Computed values

formula & symmetry & system & theory & remark & heat of formation [eV per atom] & measured \\
\hline
Tl2Te3 & Cc & - & r2SCAN & - & -0.20 & Tl2Te3 (C2/c): formation enthalpy -90.2 kJ/mol (at 298 K, by electromotive force measurements) \\
ZnWO4 & P2/c & - & PBE & - & -1.92 & formation enthalpy -1273.8 kJ/mol (monoclinic, 298 K) \\
spinel CdIn₂S₄ & - & - & rVV10 & - & -0.64 & - \\
sulvanite Cu3VS4 & P-43m & - & PBE0 & - & -0.74 & - \\
tetragonal PtHg₂ & P4/mmm, No. 123 & - & OFR2 & - & -0.11 & formation enthalpy -44.4 kJ/mol (quoted) \\
CaCu5-type LaNi₅ & - & - & optB88-vdW & - & -0.32 & formation enthalpy -159.1 kJ/mol (298 K, HCl solution calorimetry) \\
alpha-As₂Te₃ & C2/m, No. 12 & - & r2SCAN & - & 0.00 & formation enthalpy -37.656 kJ/mol (298.15 K) \\
antifluorite Na₂S & Fm3̄m, No. 225 & - & revTPSS & - & -1.13 & formation enthalpy -365 kJ/mol, or -1.26 eV/atom (298 K, thermochemical tables) \\
rhombohedral Li₂MoO₄ & R3̄, No. 148 & - & r²SCANh & - & -2.31 & formation enthalpy -363.36 kcal/mol, or -2.251 eV/atom (298 K) \\
rhombohedral InF₃ & R3̄c, No. 167 & single point on the r2SCAN geometry & RPA & from fcc In & -2.69 & formation enthalpy -1189 kJ/mol \\
rock salt LaSe & - & - & revPBE+D3 & - & -2.04 & formation enthalpy -398.5 kJ/mol, or -2.0651 eV/atom (298 K) \\
rhombohedral PtTe & R3̄m, No. 166 & - & r²SCAN+rVV10, corrected for spin-orbit coupling & - & -0.34 & - \\